First-principles data

Formula & Symmetry & System & Functional & Remark & Highest optical phonon frequency at Γ [cm⁻¹] & lab value \\
\hline
Sn3In5Cu3Sb & No. 38 & - & PET-OMat-S (machine-learned potential) & without LO-TO splitting & 163 & - \\
Zr5AgSn3 & P63/mcm & - & SevenNet-l3i5 (machine-learned potential) & without LO-TO splitting & 195 & - \\
Cu2Sc & No. 139 & under 5 GPa & PET-OMAD-S (machine-learned potential) & without LO-TO splitting & 284 & - \\
fluorite-type SnO2 & Fm-3m & - & PET-MAD-S 1.6 (machine-learned potential) & without LO-TO splitting & 546 & SnO2 (rutile, P42/mnm): highest zone-centre phonon 776 cm⁻¹ (B2g Raman) \\
wurtzite InAs & P63mc & - & PET-OMat-S+D3(BJ) (machine-learned potential) & without LO-TO splitting & 209 & InAs (P63mc): highest zone-centre phonon 217.2 cm⁻¹ (nanostructure, 78 K, Raman scattering) \\
Ag3W4 & No. 42 & - & EAM (force field) & without LO-TO splitting & 223 & - \\
Ti2LaKO6 & No. 38 & - & PBE & without LO-TO splitting & 709 & - \\
W2GeSiO8 & P-4m2 & - & PET-OMat-S (machine-learned potential) & without LO-TO splitting & 1046 & - \\
WNbCrN3 & R32 & - & SevenNet-l3i5 (machine-learned potential) & without LO-TO splitting & 565 & - \\
wurtzite AlN & P63mc & +1.2% shear strain between [0001] and [1-100] & PBE & without LO-TO splitting & 708 & AlN (F-43m): highest zone-centre phonon 646 cm⁻¹ (film, infrared spectroscopic ellipsometry) \\
SnSi7C8 & No. 6 & - & PET-OMAD-S (machine-learned potential) & without LO-TO splitting & 900 & - \\
VHfO4 & No. 119 & - & PET-OMat-S (machine-learned potential) & without LO-TO splitting & 655 & - \\
ScRuZn2 & Fm-3m & - & PBE & without LO-TO splitting & 249 & - \\
BeZrSi & No. 194 & - & SCAN & without LO-TO splitting & 674 & - \\
Ta3GeSn2 & No. 156 & - & PET-OMat-S (machine-learned potential) & without LO-TO splitting & 231 & - \\
diindium pentatelluride (In2Te5) & No. 87 & +0.75% [001] uniaxial strain & PBEsol & without LO-TO splitting & 186 & - \\
M'-yttrium tantalate & No. 13 & - & r2SCAN & without LO-TO splitting & 815 & highest zone-centre phonon 818 cm⁻¹ (M' (modified monoclinic), powder, Raman-active modes only, Raman spectroscopy) \\
HfVCo2Si2 & Pmc21 & - & SevenNet-0 (machine-learned potential) & without LO-TO splitting & 424 & - \\
WMoN2 & No. 123 & - & PET-OMat-S (machine-learned potential) & without LO-TO splitting & 393 & - \\
titanium(III) oxide (Ti2O3) & No. 167 & - & PW91 & without LO-TO splitting & 534 & highest zone-centre phonon 567 cm⁻¹ (298 K, Eg mode, Raman) \\
Ta3CuO8 & No. 59 & - & SevenNet-l3i5 (machine-learned potential) & without LO-TO splitting & 941 & - \\
AgPSe2 & No. 12 & - & MACE-MPA-0 (machine-learned potential) & doubtful: it relaxed to a cell whose proportions differ from the given one's by over 8%; without LO-TO splitting & 288 & - \\
VNbN2 & No. 25 & - & SevenNet-l3i5 (machine-learned potential) & without LO-TO splitting & 605 & - \\
Al2Mo & Fm-3m & on the lattice of Al2Cu & PBE & without LO-TO splitting & 347 & - \\
Zn2Hg2S3Se & No. 156 & - & LDA & without LO-TO splitting & 325 & - \\
Ga & Cmce & -2% uniaxial strain along [010] & PBEsol & without LO-TO splitting & 237 & unstrained Ga (Cmce): highest zone-centre phonon 246 cm⁻¹ (Raman scattering) \\
zirconium molybdate (ZrMo2O8) & No. 164 & +1.5% (0001) biaxial strain, out-of-plane dimension fixed & PBE+D3(BJ) & without LO-TO splitting & 969 & - \\
Heusler SnFe2Ti & No. 225 & -2.4% (001) biaxial strain, out-of-plane dimension fixed & PET-OMat-S (machine-learned potential) & without LO-TO splitting & 285 & - \\
Zn3CaO4 & No. 156 & - & rigid-ion Morse (force field) & without LO-TO splitting & 699 & - \\
silicon carbide (SiC) & No. 187 & - & LDA & without LO-TO splitting & 1027 & SiC (3-layer polytype, F-43m): highest zone-centre phonon 795 cm⁻¹ (Raman) \\
zirconium nitride chloride (ZrNCl) & - & nanosheet, -1.5% in-plane uniaxial strain perpendicular to the shortest lattice vector & SevenNet-0 (machine-learned potential) & without LO-TO splitting & 526 & - \\
lutetium fluoride (LuF3) & No. 164 & -3.6% [0001] uniaxial strain & PBE+D3 & doubtful; without LO-TO splitting & 547 & unstrained LuF3 (Pnma): highest zone-centre phonon 528 cm⁻¹ (295 K, polarized Raman) \\